Simulation summary

ordered In0.4Ga0.6As (Cm, monoclinic)
functional: r2SCAN
cell parameter a: 7.145 Å
b: 20.72 Å
lattice parameter c: 4.127 Å

zirconium titanium telluride (ZrTi2Te4) (C2/m, monoclinic)
functional: r2SCAN
cell parameter a: 14.74 Å
b: 3.888 Å
lattice parameter c: 7.179 Å
ρ_calc: 6.431 g/cc
nearest-neighbor distance averaged over all atoms: 2.803 Å
lattice parameter β (conventional cell): 119.0 °

Cr2AlB2 (Cmmm)
functional: PBEsol
cell parameter a: 2.905 Å
b: 10.99 Å
lattice parameter c: 2.905 Å
ρ_calc: 5.464 g/cc
nearest-neighbor distance averaged over all atoms: 2.012 Å
shortest nearest-neighbor distance: 1.751 Å
experimental value: a = 2.939, b = 11.06, c = 2.971 Å (powder X-ray diffraction, on the paper's own axes)

Zr2Ir2CoNiAl2 (P-4m2), Ag substituting for Ni, 1 in 4
functional: r2SCAN
cell parameter a: 4.423 Å
lattice parameter c: 6.278 Å
⟨d⟩ from the doped site to its 8 NNs: 2.770 Å
ΔV/V (per-atom volumes): 1.480 %

Ca-In-Sn compound Ca3In12Sn (P4/mmm, tetragonal), In-site Pb (site 3 of 5), 1 in 24
functional: r2SCAN
cell parameter a: 4.650 Å
lattice parameter c: 19.41 Å
⟨d⟩ from the doped site to its 12 NNs: 3.372 Å
ΔV/V (per-atom volumes): 0.703 %

barium gold nitride (Ba8AuN2) (P-1, triclinic)
functional: PBEsol
cell parameter a: 7.293 Å
b: 9.225 Å
lattice parameter c: 9.228 Å

potassium silver rhenium chloride (KAgReCl6) (P312, trigonal)
functional: r2SCAN
cell parameter a: 6.777 Å
lattice parameter c: 6.539 Å
ρ_calc: 3.486 g/cc
nearest-neighbor distance averaged over all atoms: 2.497 Å
mean Cl NN distance: 2.369 Å

SrCu2O2 (I41/amd), S substituting for O, 1 in 20
functional: HSE06
cell parameter a: 5.540 Å
lattice parameter c: 9.882 Å
⟨d⟩ from the doped site to its 2 NNs: 2.098 Å
ΔV/V (per-atom volumes): 2.464 %

2H-WTe2 (P63/mmc), Se substituting for W, 25% Se
functional: r2SCAN+rVV10
cell parameter a: 3.576 Å
lattice parameter c: 14.49 Å
⟨d⟩ from the doped site to its 6 NNs: 3.060 Å
ΔV/V (per-atom volumes): 3.029 %

Nb4AlC2 (Cmcm), Sn substituting for Al, 1 in 4
functional: r2SCAN
cell parameter a: 3.305 Å
b: 10.65 Å
lattice parameter c: 11.35 Å
⟨d⟩ from the doped site to its 6 NNs: 2.743 Å
ΔV/V (per-atom volumes): 1.593 %

TiVO4 (Pca21), Sb substituting for V, 1 in 8
functional: HSE06
remark: doubtful: the cells may differ in a second way, such as a distortion that only some of them made, so their differences needn't come from the stated change
cell parameter a: 5.138 Å
b: 5.413 Å
lattice parameter c: 9.141 Å
ΔV/V (per-atom volumes): 1.909 %

Al3Ga5S3Se5 (P3m1, trigonal)
functional: r2SCAN+D3(BJ)
cell parameter a: 3.681 Å
lattice parameter c: 31.93 Å

Ga6P5Sb (Cm, monoclinic)
functional: HSE06
cell parameter a: 6.813 Å
b: 11.81 Å
lattice parameter c: 6.884 Å
ρ_calc: 4.411 g/cc
nearest-neighbor distance averaged over all atoms: 2.336 Å
lattice parameter β (conventional cell): 109.1 °

lanthanum iridium tin antimonide (LaIr2SnSb) (Cmme, orthorhombic)
functional: r2SCAN
cell parameter a: 6.267 Å
b: 6.272 Å
lattice parameter c: 11.04 Å

Pu-Rh compound PuRh3 (Pm-3m, cubic), Rh-site Ni, 1 in 24
functional: PBEsol
cell parameter a: 3.964 Å
⟨d⟩ from the doped site to its 12 NNs: 2.774 Å
ΔV/V (per-atom volumes): 2.222 %

Sc-Cu-Ga compound ScCu3Ga2 (P63/mmc, hexagonal)
functional: r2SCAN
cell parameter a: 4.136 Å
lattice parameter c: 11.68 Å

As4Ga3In3N2 (Cm, monoclinic)
functional: r2SCAN
cell parameter a: 6.737 Å
b: 11.71 Å
lattice parameter c: 6.705 Å

INaO6Pb2 (P21/c, monoclinic), O-site F (site 3 of 3), 1 in 24
functional: HSE06
cell parameter a: 6.091 Å
b: 5.766 Å
lattice parameter c: 10.23 Å
ΔV/V (per-atom volumes): 2.265 %

WMoCr (P4/nmm)
functional: r2SCAN
cell parameter a: 3.067 Å
lattice parameter c: 9.179 Å
ρ_calc: 12.76 g/cc
nearest-neighbor distance averaged over all atoms: 2.627 Å
shortest nearest-neighbor distance: 2.591 Å

PbTiO3 (lead titanate) (C2/m, monoclinic)
functional: r2SCAN
cell parameter a: 10.13 Å
b: 3.821 Å
lattice parameter c: 7.306 Å
ρ_calc: 7.204 g/cc
nearest-neighbor distance averaged over all atoms: 1.959 Å
lattice parameter β (conventional cell): 98.77 °
experimental value: PbTiO3 (P4mm): density = 7.9 g/cm³ (single crystal)

LiTaO3 (Cmcm), Sn substituting for Ta, 1 in 6
functional: PBEsol
cell parameter a: 6.566 Å
b: 7.540 Å
lattice parameter c: 5.686 Å
⟨d⟩ from the doped site to its 5 NNs: 2.035 Å
ΔV/V (per-atom volumes): 0.721 %

Co8Pd (I4/mmm), Ni substituting for Co (next to 10 Co and 2 Pd), 1 in 24
functional: PBEsol
cell parameter a: 7.475 Å
lattice parameter c: 3.524 Å
⟨d⟩ from the doped site to its 12 NNs: 2.504 Å
ΔV/V (per-atom volumes): -0.045 %

delafossite YCuO2 (R-3m), Cd substituting for Y, 1 in 7
functional: r2SCAN
cell parameter a: 3.505 Å
lattice parameter c: 17.25 Å
⟨d⟩ from the doped site to its 6 NNs: 2.356 Å
ΔV/V (per-atom volumes): -0.292 %

Cu (Fm-3m), Sn substituting for Cu, 1 in 27
functional: r2SCAN
cell parameter a: 3.617 Å
⟨d⟩ from the doped site to its 12 NNs: 2.619 Å
ΔV/V (per-atom volumes): 3.350 %

Ta-Ru compound TaRu, thin (010)-oriented layer, about 10 Å thick
functional: PBEsol
cell parameter a: 3.012 Å
b: 6.094 Å
nearest-neighbor distance averaged over all atoms: 2.639 Å
vertical height h between the lowest and highest atoms: 9.494 Å

As3In7P4 (P1, triclinic), P-site Si (site 4 of 4), 1 in 8
functional: r2SCAN
cell parameter a: 4.244 Å
b: 9.515 Å
lattice parameter c: 10.37 Å
⟨d⟩ from the doped site to its 4 NNs: 2.566 Å
ΔV/V (per-atom volumes): 0.541 %

La5Zn3 (P4/mmm), Al substituting for Zn (site 1 of 2), 1 in 12
functional: r2SCAN
cell parameter a: 3.847 Å
lattice parameter c: 15.60 Å
⟨d⟩ from the doped site to its 8 NNs: 3.240 Å
ΔV/V (per-atom volumes): 0.013 %

Ti2C (dititanium carbide) (I41/amd, tetragonal), Ti-site Ru, 1 in 16
functional: r2SCAN
cell parameter a: 6.036 Å
lattice parameter c: 8.602 Å
⟨d⟩ from the doped site to its 3 NNs: 2.094 Å
ΔV/V (per-atom volumes): -2.152 %

potassium barium platinum oxide (K2BaPtO4) (I-4m2, tetragonal)
functional: r2SCAN
cell parameter a: 6.300 Å
lattice parameter c: 6.996 Å

zirconium cobalt silicide (ZrCo3Si2) (P6/mmm, hexagonal), Si-site Ge, 1 in 12
functional: r2SCAN
cell parameter a: 4.973 Å
lattice parameter c: 3.544 Å
⟨d⟩ from the doped site to its 6 NNs: 2.319 Å
ΔV/V (per-atom volumes): 0.620 %

Cd4HgSTe4 (R3m, rhombohedral)
functional: HSE06
cell parameter a: 4.548 Å
lattice parameter c: 55.70 Å
ρ_calc: 5.955 g/cc
nearest-neighbor distance averaged over all atoms: 2.750 Å
shortest nearest-neighbor distance: 2.550 Å

BiOS (I4/mmm, tetragonal)
functional: r2SCAN
cell parameter a: 3.929 Å
lattice parameter c: 14.69 Å
ρ_calc: 7.529 g/cc
nearest-neighbor distance averaged over all atoms: 2.249 Å
shortest nearest-neighbor distance: 2.068 Å